orthorhombic ordered Mo0.5W0.5Se3 (Amm2) / rVV10 / compression modulus: 35 GPa
Ta4CN (C2/m) / MACE-MPA-0 (machine-learned potential) / compression modulus: 277 GPa
orthorhombic Se4 Sn1 Zr1 (Cmc2_1) / PET-MAD-S 1.6+D3(BJ) (machine-learned potential) / compression modulus: 24 GPa
monoclinic Co3 Pt4 W2 (C2/m) / GGA-PBEsol / compression modulus: 289 GPa
rhombohedral Al1 Cr3 Se8 Zn2 (R-3m) / MACE-MPA-0 (machine-learned potential) / compression modulus: 69 GPa
SrFeO2Cl (C2/m) / CHGNet 0.3.0 (machine-learned potential) (remark: not the ground state) / compression modulus: 48 GPa
orthorhombic ordered Hf0.5Ti0.5S2 (Imma) / r²SCAN / compression modulus: 52 GPa
wurtzite GaAs / PET-MAD-S 1.6 (machine-learned potential) / compression modulus: 63 GPa [measured: GaAs (zincblende, F-43m): bulk modulus = 75.3 GPa]
1T-ZrS2 / PET-OMat-S+D3(BJ) (machine-learned potential) / compression modulus: 41 GPa [measured: bulk modulus = 32.7 GPa (powder, synchrotron XRD without pressure medium)]
monoclinic In1 Y8 Zn2 (C2/m) / PET-MAD-S 1.6 (machine-learned potential) / compression modulus: 48 GPa
Rh3Ga (Pm-3m) / GGA-PBEsol / compression modulus: 246 GPa
orthorhombic As1 Mo1 P1 (Cmc2_1) / MACE-MPA-0 (machine-learned potential) / compression modulus: 152 GPa
trigonal C1 Cr1 Mo1 N1 (P3m1) / MACE-MPA-0 (machine-learned potential) / compression modulus: 369 GPa
Cd3ZnTe2Se2 (C2) / PET-OMat-S (machine-learned potential) / compression modulus: 41 GPa
Hf6In2N (Fm-3m) / PET-OMat-S (machine-learned potential) / compression modulus: 124 GPa
PbSnSTe (P21/m) / GGA-PBEsol / compression modulus: 49 GPa
hexagonal Ag1 C2 Ga1 V4 (P-6m2) / GGA-PBEsol / compression modulus: 184 GPa
Ag2Al7 (P-31m) / EAM (force field) / compression modulus: 94 GPa
Sc2IrNi2Pt (C2/m) / HSE / compression modulus: 185 GPa
cubic La4 Po1 Te3 (Pm-3m) / rev-vdW-DF2 / compression modulus: 57 GPa
tetragonal Au2 Nb5 Zr1 (P-4m2) / MACE-MPA-0 (machine-learned potential) / compression modulus: 154 GPa
HfNb3In2 (P1) / MACE-MPA-0 (machine-learned potential) / compression modulus: 125 GPa
orthorhombic ordered In0.25Al0.125Ga0.625Sb0.25As0.75 (Fmm2) / PET-OMat-S (machine-learned potential) / compression modulus: 52 GPa
orthorhombic Ge1 Ir1 Zr1 (Pnma) / SevenNet-0 (machine-learned potential) / compression modulus: 173 GPa
Fe6Co6NiPd (Amm2) / EAM (force field) / compression modulus: 180 GPa
triclinic Ni1 Pt1 S4 (P-1) / rVV10 / compression modulus: 58 GPa
orthorhombic Ga1 La2 Te1 (Cmcm) / SevenNet-l3i5 (machine-learned potential) / compression modulus: 46 GPa
monoclinic Ba1 O8 Sn3 Sr1 (Cm) / MACE-MPA-0 (machine-learned potential) / compression modulus: 97 GPa
hexagonal Mg1 Pt1 Sc1 (P-62m) / PET-OMat-S (machine-learned potential) / compression modulus: 94 GPa
rhombohedral Ag2 Cu3 (R-3m) / GGA-PBEsol / compression modulus: 141 GPa
In2Al2Se3Te (Pm) / rev-vdW-DF2 / compression modulus: 25 GPa
orthorhombic Al1 Ta1 W2 (Immm) / r²SCAN (remark: doubtful: this method may have relaxed the cell to another structure than the given one) / compression modulus: 224 GPa